{"compound": "(001)-oriented Mn3Ni2 surface", "space_group": "P4/mmm", "system": "slab thickness = 7.6 Å", "method": "r2SCAN+rVV10", "DOS within ~0.2 eV of E_F [states/eV per atom]": 0.650, "electron spin polarization in an energy window around E_F [%]": -46.58, "highest spin moment of any atom [μB]": 3.758}
{"compound": "TiRh2", "system": "(010) film, about 8 Å thick, with Ni for the outermost Rh", "method": "GGA-PBEsol", "average nearest-neighbor distance [Å]": 2.371, "out-of-plane distance between the outermost atoms [Å]": 5.987, "d_NN between a substituted site and the rest of the film [Å]": 2.310}
{"compound": "YGa6Al", "space_group": "P4/mmm", "system": "neutral Al vacancy, 64-atom cell", "method": "r²SCAN", "DOS within ~0.4 eV of E_F [states/eV per atom]": 0.379}
{"compound": "A15 Mo3Ir", "system": "La replacing Mo (La(Mo)), substitution level 1/24", "method": "r²SCAN", "DOS within ~0.4 eV of E_F [states/eV per atom]": 1.067}
{"compound": "MgY8S4", "space_group": "C2/m", "system": "neutral C interstitial defect (C(i)), 26 atoms per supercell", "method": "HISS", "DOS within ~0.4 eV of E_F [states/eV per atom]": 0.478}
{"compound": "Ba2CuGa7", "space_group": "Cmm2", "system": "Ge replacing Ga (Ge(Ga)) (site 1 of 5), substitution level 1/21", "method": "HSE", "remark": "doubtful", "DOS within ~0.4 eV of E_F [states/eV per atom]": 0.284}
{"compound": "AgZnCdGaTe4", "space_group": "Pm", "method": "HSE", "atomic volume [Å³ per atom]": 32}
{"compound": "(100)-oriented MgPbSe2 surface", "space_group": "C2/m", "system": "slab thickness = 16.2 Å", "method": "HSE", "average nearest-neighbor distance [Å]": 2.676, "film thickness (nucleus to nucleus) [Å]": 14.77, "min. internuclear distance [Å]": 2.525}
{"compound": "CaMg4Au2", "space_group": "P42/mnm", "system": "neutral Mg on the Au site (Mg(Au)), 28-atom cell, chemical potentials of the pure elements", "method": "revTPSS", "remark": "doubtful: it includes the strain energy of another functional's geometry", "energy of formation [eV]": 1.9}
{"compound": "CaNbO4", "space_group": "P-1", "system": "(110) surface, 7.5 Å film", "method": "HSE", "calculated E_g (direct) [eV]": 4.540}
{"compound": "Ti2Te2P", "space_group": "R-3m", "system": "sheet, 3-layer", "method": "DFT-LDA", "DOS within ~0.2 eV of E_F [states/eV per atom]": 0.465}
{"compound": "Mg2Cd2TeS3", "space_group": "Cm", "method": "GGA-PBEsol", "conduction-band effective mass [mₑ]": 0.17}
{"compound": "In7As5Sb2", "space_group": "C2/m", "system": "Sn substituting for Sb, 1 in 4", "method": "rev-vdW-DF2", "DOS within ~0.4 eV of E_F [states/eV per atom]": 0.500}
{"compound": "Ag4TeSe2S3", "space_group": "C2/m", "method": "WC", "DOS within ~0.4 eV of E_F [states/eV per atom]": 0.460}
{"compound": "(11-20)-oriented SrNi2F6 surface", "space_group": "P-31m", "system": "slab thickness = 10.4 Å", "method": "optPBE-vdW", "valence band maximum below the vacuum level [eV]": 6.4}
{"compound": "BaY4In5", "space_group": "P4/mmm", "system": "(110) surface, 8.0 Å film", "method": "GGA-PBEsol", "DOS within ~0.2 eV of E_F [states/eV per atom]": 0.981}
{"compound": "MgCdHg3S5", "space_group": "R3m", "system": "Br replacing S (Br(S)) (next to 1 Cd and 3 Hg), substitution level 1/20", "method": "r²SCAN", "remark": "doubtful", "ΔE_sub [eV]": 0.1}
{"compound": "HgMoO4", "space_group": "C2/c", "lab value": "a = 11.282, b = 6.055, c = 5.154 Å (structure determination, on the paper's own axes)", "method": "r²SCAN", "lattice parameter a [Å]": 11.37, "unit cell dimension b [Å]": 6.110, "lattice constant c [Å]": 5.142}
{"compound": "(100)-oriented SrIn2I4 surface", "space_group": "C2/m", "system": "slab thickness = 12.2 Å", "method": "HSE", "electron affinity χ [eV]": 3.0}
{"compound": "Ca2LaNbO6", "space_group": "R3", "system": "S replacing O (S(O)) (next to 2 Ca, 1 La and 1 Nb), substitution level 1/18", "method": "r²SCAN", "ΔE_sub [eV]": 2.9}
{"compound": "MoCo2Si3", "space_group": "R3m", "method": "GGA-PBEsol", "atomic volume [Å³ per atom]": 13}
{"compound": "(100)-oriented ZrMnPt2 surface", "space_group": "I4/mmm", "system": "slab thickness = 12.0 Å", "method": "mBEEF", "DOS within ~0.2 eV of E_F [states/eV per atom]": 0.612, "electron spin polarization in an energy window around E_F [%]": -22.53, "highest spin moment of any atom [μB]": 4.402}
{"compound": "Sr2Ag2In", "space_group": "C2/c", "system": "(100) surface, 15.4 Å film", "method": "HSE", "calculated VBM–CBM gap [eV]": 0.0}
{"compound": "SrIrZnO5", "space_group": "C2/c", "system": "neutral Sr on the Zn site (Sr(Zn)), 32-atom cell, chemical potentials of the pure elements", "method": "GGA-PBEsol", "remark": "doubtful: the cells may be in different spin or electronic states, so their differences needn't come from the stated change", "energy of formation [eV]": -1.2}